Hf3Zr2N5 (R-3m), at 4 GPa by PBEsol -> V/N 11.4 Å3/atom
SnMgO2 (P4mm, tetragonal), pressure: 8 GPa by LDA -> V/N 13.6 Å3/atom
titanium diselenide (Pa-3, cubic), pressure: 2 GPa by GFN1-xTB (tight binding) -> V/N 18.6 Å3/atom [expt.: TiSe2 (P-3m1) at ambient pressure: volume 21.60 Å³/atom (diffraction)]
copper silver selenide (P4/nmm, tetragonal) by PBEsol -> V/N 16.9 Å3/atom [expt.: AgCuSe (Pmmn): volume 17.57 Å³/atom (diffraction)]
KGeI3 (R3m) by LDA -> V/N 39.0 Å3/atom
Fe4Co3Pd (P4/mmm, tetragonal), P4/mmm site ordering, fraction of unlike pairs = 50% by PBEsol -> V/N 11.6 Å3/atom
TaNbAsP (Imm2, orthorhombic), (100) biaxial strain, ε = +1% by SevenNet-0 (machine-learned potential) -> V/N 17.2 Å3/atom
IrAuAg2 (Pmm2, orthorhombic) by PBE -> V/N 16.8 Å3/atom
Y3Sc2AlN6 (Cm, monoclinic), (100) biaxial strain, ε = +1.6% by PBEsol -> V/N 12.7 Å3/atom
germanium monosulfide (Cmcm, orthorhombic) by rev-vdW-DF2 -> V/N 20.2 Å3/atom [expt.: GeS (Pnma): volume 20.48 Å³/atom (diffraction)]
D022 tantalum trialuminide (I4/mmm, tetragonal) by PET-OMAD-S (machine-learned potential) -> V/N 15.6 Å3/atom [expt.: volume 15.75 Å³/atom (293 K, diffraction)]
NbWO4 (P21/c, monoclinic), pressure: 4 GPa by PBE -> V/N 10.6 Å3/atom
HfVO4 (P-4m2, tetragonal) by PBEsol -> V/N 9.9 Å3/atom
Cs4GaNbBr12 (R-3m, rhombohedral) by PET-OMAD-S (machine-learned potential) -> V/N 34.0 Å3/atom
In2GaAl2P5 (Cm, monoclinic), (100) biaxial strain, ε = +0.75% by PBEsol -> V/N 22.4 Å3/atom
PdAg2Cu3Sn2 (Pm, monoclinic) by LDA -> V/N 15.2 Å3/atom